Computed values

HfTaSi3Ge [Cm] by DFT (PBEsol) -> V/N 16 Å³/atom
rock-salt vanadium monoxide [#225] by LAK (remark: not the ground state; doubtful) -> V/N 9 Å³/atom [measured: volume 8.57 Å³/atom (diffraction)]
SnSiO4 [P321] by DFT (PBE) -> V/N 20 Å³/atom
orthorhombic lanthanum tantalate, biaxially strained by -3.6% in the (001) plane by DFT (PBE) -> V/N 14 Å³/atom [measured: unstrained LaTaO4 (Cmc21): volume 13.72 Å³/atom (diffraction)]
ReW₃ [#10] by PET-MAD-S 1.6 (machine-learned potential) -> V/N 16 Å³/atom
laffittite (HgAgAsS₃) by DFT (PBE) -> V/N 24 Å³/atom [measured: volume 21.86 Å³/atom (diffraction)]
MoTiN [#160] by DFT (PBE) -> V/N 12 Å³/atom
SrTi2B2O7 [R32] by DFT (r2SCAN) -> V/N 16 Å³/atom
Nb2WMo [P2/m] by PET-OMat-S (machine-learned potential) -> V/N 17 Å³/atom
ZrSiO4 [P4/mmm] by DFT (PBEsol) -> V/N 9 Å³/atom [measured: ZrSiO4 (I41/amd): volume 10.90 Å³/atom (diffraction)]
Tl-2201 (Tl-2201) [#139] by MACE-MPA-0 (machine-learned potential) -> V/N 17 Å³/atom [measured: Tl2Ba2CuO6 (Cmce): volume 15.87 Å³/atom (diffraction)]
MoSTe [#164] by PBE+D3(BJ) -> V/N 20 Å³/atom
SnSi₁₁ [#156] by SevenNet-l3i5 (machine-learned potential) -> V/N 22 Å³/atom
TiSnBa₂O₆ [#123], biaxially strained by -0.8% in the (001) plane by rigid-ion Morse (force field) -> V/N 13 Å³/atom
Zr₂Hf₃N₅ [#166], biaxially strained by -1% in the (0001) plane by DFT (PBE) -> V/N 12 Å³/atom
Ti₃NbSi₄ [#47], biaxially strained by +1.5% in the (100) plane by DFT (PBE) -> V/N 15 Å³/atom
AlGa₃N₄ [#215], biaxially strained by +1% in the (001) plane by GFN1-xTB (tight binding) -> V/N 13 Å³/atom
sphalerite-type cadmium selenide by SevenNet-0 (machine-learned potential) -> V/N 30 Å³/atom [measured: CdSe (P63mc): volume 28.05 Å³/atom (diffraction)]
alpha-quartz silica [#154] by DFT (PBE) -> V/N 13 Å³/atom [measured: volume 12.56 Å³/atom (diffraction)]
HgSnSeTe [#25], [001] axis strained uniaxially by -1% by DFT (PBEsol) -> V/N 27 Å³/atom
Sn2Ge2SeTe3 [Pm] by rev-vdW-DF2 -> V/N 29 Å³/atom
TiHfSn₂O₆ [#225] by AM05 -> V/N 13 Å³/atom
ZrTiI8 [C2], -1.5% biaxial strain in the (100) plane by PBE+D3(BJ) -> V/N 37 Å³/atom
PtZrS₄ [#12], biaxially strained by +1.5% in the (100) plane by optB88-vdW -> V/N 21 Å³/atom